low cristobalite (silicon(IV) oxide) by DFT-r2SCAN => frequency-pressure slope of the highest phonon mode -15.0 cm-1/GPa, Grüneisen parameter of the highest-frequency mode -0.19, lowest mode Grüneisen parameter γi, excluding modes below 50 cm-1 -0.24, bulk modulus B 15 GPa; vs experiment: bulk modulus 16.4 GPa (single crystal, Brillouin scattering)
monoclinic Ga2S3 (Cc) by DFT-r2SCAN => frequency-pressure slope of the highest phonon mode 3.2 cm-1/GPa, Grüneisen parameter of the highest-frequency mode 0.29, lowest mode Grüneisen parameter γi, excluding modes below 50 cm-1 -0.1, bulk modulus B 36 GPa; vs experiment: bulk modulus 49 GPa (powder, high-pressure X-ray diffraction data of Lai et al.)
NiAs-type niobium(II) sulfide (P63/mmc) by DFT-r2SCAN => frequency-pressure slope of the highest phonon mode 3.9 cm-1/GPa, Grüneisen parameter of the highest-frequency mode 1.89, lowest mode Grüneisen parameter γi, excluding modes below 50 cm-1 1.39, bulk modulus B 185 GPa
Cu2ZnSiTeS3 (Cm) by DFT-r2SCAN => frequency-pressure slope of the highest phonon mode 7.8 cm-1/GPa, Grüneisen parameter of the highest-frequency mode 1.24, lowest mode Grüneisen parameter γi, excluding modes below 50 cm-1 -0.5, bulk modulus B 76 GPa
YbCdSn (P-62m) by DFT-r2SCAN => frequency-pressure slope of the highest phonon mode 4.8 cm-1/GPa, Grüneisen parameter of the highest-frequency mode 1.70, lowest mode Grüneisen parameter γi, excluding modes below 50 cm-1 1.4, bulk modulus B 53 GPa
Zr5Ir3 (P63/mcm) by DFT-r2SCAN => frequency-pressure slope of the highest phonon mode 1.7 cm-1/GPa, Grüneisen parameter of the highest-frequency mode 1.00, lowest mode Grüneisen parameter γi, excluding modes below 50 cm-1 1.0, bulk modulus B 167 GPa
hexagonal holmium trihydroxide by DFT-r2SCAN => frequency-pressure slope of the highest phonon mode 2.1 cm-1/GPa, Grüneisen parameter of the highest-frequency mode 0.05, lowest mode Grüneisen parameter γi, excluding modes below 50 cm-1 -10.2, bulk modulus B 85 GPa
ZnSiSb2 (I-42d) by r²SCAN+rVV10 => frequency-pressure slope of the highest phonon mode 6.6 cm-1/GPa, Grüneisen parameter of the highest-frequency mode 1.14, lowest mode Grüneisen parameter γi, excluding modes below 50 cm-1 -1.6, bulk modulus B 60 GPa
aurostibite (gold diantimonide) by DFT-r2SCAN => frequency-pressure slope of the highest phonon mode 2.4 cm-1/GPa, Grüneisen parameter of the highest-frequency mode 1.20, lowest mode Grüneisen parameter γi, excluding modes below 50 cm-1 0.2, bulk modulus B 81 GPa
dimanganese silicate (Pnma) by r²SCAN+U => frequency-pressure slope of the highest phonon mode 5.3 cm-1/GPa, Grüneisen parameter of the highest-frequency mode 0.71, lowest mode Grüneisen parameter γi, excluding modes below 50 cm-1 -0.2, bulk modulus B 127 GPa; vs experiment: bulk modulus 128.8 GPa (ultrasonic resonance)
brownmillerite Sr2In2O5 by DFT-r2SCAN => frequency-pressure slope of the highest phonon mode 8.0 cm-1/GPa, Grüneisen parameter of the highest-frequency mode 1.28, lowest mode Grüneisen parameter γi, excluding modes below 50 cm-1 0.1, bulk modulus B 110 GPa
Ni2FeSe4 (C2/m) by DFT-r2SCAN => frequency-pressure slope of the highest phonon mode 4.2 cm-1/GPa, Grüneisen parameter of the highest-frequency mode 1.24, lowest mode Grüneisen parameter γi, excluding modes below 50 cm-1 -0.1, bulk modulus B 67 GPa
TaO (Pm-3m) by DFT-r2SCAN => frequency-pressure slope of the highest phonon mode 4.8 cm-1/GPa, Grüneisen parameter of the highest-frequency mode 2.63, lowest mode Grüneisen parameter γi, excluding modes below 50 cm-1 -0.54, bulk modulus B 281 GPa
CaAu2Ge2 (I4/mmm) by DFT-r2SCAN => frequency-pressure slope of the highest phonon mode 7.6 cm-1/GPa, Grüneisen parameter of the highest-frequency mode 2.61, lowest mode Grüneisen parameter γi, excluding modes below 50 cm-1 1.62, bulk modulus B 85 GPa
Mn3Ge (Pmmn) by DFT-r2SCAN => frequency-pressure slope of the highest phonon mode 5.5 cm-1/GPa, Grüneisen parameter of the highest-frequency mode 1.49, lowest mode Grüneisen parameter γi, excluding modes below 50 cm-1 -0.2, bulk modulus B 71 GPa; vs experiment: Mn3Ge (hexagonal, P63/mmc): bulk modulus 66 GPa (resonant ultrasound spectroscopy)
antiperovskite Dy3InN by DFT-r2SCAN => frequency-pressure slope of the highest phonon mode 8.0 cm-1/GPa, Grüneisen parameter of the highest-frequency mode 1.87, lowest mode Grüneisen parameter γi, excluding modes below 50 cm-1 0.7, bulk modulus B 96 GPa
AuSn (Pnma) by DFT-r2SCAN => frequency-pressure slope of the highest phonon mode 4.2 cm-1/GPa, Grüneisen parameter of the highest-frequency mode 2.30, lowest mode Grüneisen parameter γi, excluding modes below 50 cm-1 1.2, bulk modulus B 78 GPa
Re3P4 (C2/m) by DFT-r2SCAN => frequency-pressure slope of the highest phonon mode 2.9 cm-1/GPa, Grüneisen parameter of the highest-frequency mode 1.25, lowest mode Grüneisen parameter γi, excluding modes below 50 cm-1 0.45, bulk modulus B 196 GPa
barium bismuth tantalate (I4/mmm) by DFT-r2SCAN => frequency-pressure slope of the highest phonon mode 5.2 cm-1/GPa, Grüneisen parameter of the highest-frequency mode 0.84, lowest mode Grüneisen parameter γi, excluding modes below 50 cm-1 0.2, bulk modulus B 126 GPa
Cd4TeS3 (R3m) by r²SCAN+rVV10 => frequency-pressure slope of the highest phonon mode 6.4 cm-1/GPa, Grüneisen parameter of the highest-frequency mode 1.22, lowest mode Grüneisen parameter γi, excluding modes below 50 cm-1 0.7, bulk modulus B 56 GPa
GaAlSb2 (R3m) by r²SCAN+rVV10 => frequency-pressure slope of the highest phonon mode 6.7 cm-1/GPa, Grüneisen parameter of the highest-frequency mode 1.17, lowest mode Grüneisen parameter γi, excluding modes below 50 cm-1 0.9, bulk modulus B 57 GPa
Mg2TeSe (I-42d) by r²SCAN+rVV10 => frequency-pressure slope of the highest phonon mode 7.8 cm-1/GPa, Grüneisen parameter of the highest-frequency mode 1.12, lowest mode Grüneisen parameter γi, excluding modes below 50 cm-1 -1.8, bulk modulus B 44 GPa
MnCrAsO6 (P42nm) by r²SCAN+U => frequency-pressure slope of the highest phonon mode 5.0 cm-1/GPa, Grüneisen parameter of the highest-frequency mode 1.46, lowest mode Grüneisen parameter γi, excluding modes below 50 cm-1 -4.6, bulk modulus B 240 GPa
Zr5CSb3 (P63/mcm) by DFT-r2SCAN => frequency-pressure slope of the highest phonon mode 4.1 cm-1/GPa, Grüneisen parameter of the highest-frequency mode 0.83, lowest mode Grüneisen parameter γi, excluding modes below 50 cm-1 0.22, bulk modulus B 122 GPa
Pt2Ga3 (P-3m1) by DFT-r2SCAN => frequency-pressure slope of the highest phonon mode 3.1 cm-1/GPa, Grüneisen parameter of the highest-frequency mode 2.14, lowest mode Grüneisen parameter γi, excluding modes below 50 cm-1 1.7, bulk modulus B 151 GPa
ErBi2O4Br (P4/mmm) by DFT-r2SCAN => frequency-pressure slope of the highest phonon mode 4.5 cm-1/GPa, Grüneisen parameter of the highest-frequency mode 0.55, lowest mode Grüneisen parameter γi, excluding modes below 50 cm-1 0.33, bulk modulus B 68 GPa
silicon(IV) sulfide (P21/c) by r²SCAN+rVV10 => frequency-pressure slope of the highest phonon mode 1.9 cm-1/GPa, Grüneisen parameter of the highest-frequency mode 0.05, lowest mode Grüneisen parameter γi, excluding modes below 50 cm-1 0.01, bulk modulus B 17 GPa
Zr4ON3 (Cmmm) by DFT-r2SCAN => frequency-pressure slope of the highest phonon mode 2.7 cm-1/GPa, Grüneisen parameter of the highest-frequency mode 1.05, lowest mode Grüneisen parameter γi, excluding modes below 50 cm-1 -0.4, bulk modulus B 238 GPa
CoAs (Pnma) by DFT-r2SCAN => frequency-pressure slope of the highest phonon mode 3.2 cm-1/GPa, Grüneisen parameter of the highest-frequency mode 1.71, lowest mode Grüneisen parameter γi, excluding modes below 50 cm-1 0.8, bulk modulus B 159 GPa; vs experiment: bulk modulus 123 GPa (MnP-type orthorhombic, high-pressure diffraction)
MoRu3 (Pmm2) by DFT-r2SCAN => frequency-pressure slope of the highest phonon mode 1.9 cm-1/GPa, Grüneisen parameter of the highest-frequency mode 2.60, lowest mode Grüneisen parameter γi, excluding modes below 50 cm-1 1.4, bulk modulus B 316 GPa
LaY3O6 (C2) by DFT-r2SCAN => frequency-pressure slope of the highest phonon mode 5.5 cm-1/GPa, Grüneisen parameter of the highest-frequency mode 1.31, lowest mode Grüneisen parameter γi, excluding modes below 50 cm-1 -0.6, bulk modulus B 139 GPa
SrAu2O4 (I41/a) by DFT-r2SCAN => frequency-pressure slope of the highest phonon mode 3.6 cm-1/GPa, Grüneisen parameter of the highest-frequency mode 0.60, lowest mode Grüneisen parameter γi, excluding modes below 50 cm-1 0.4, bulk modulus B 105 GPa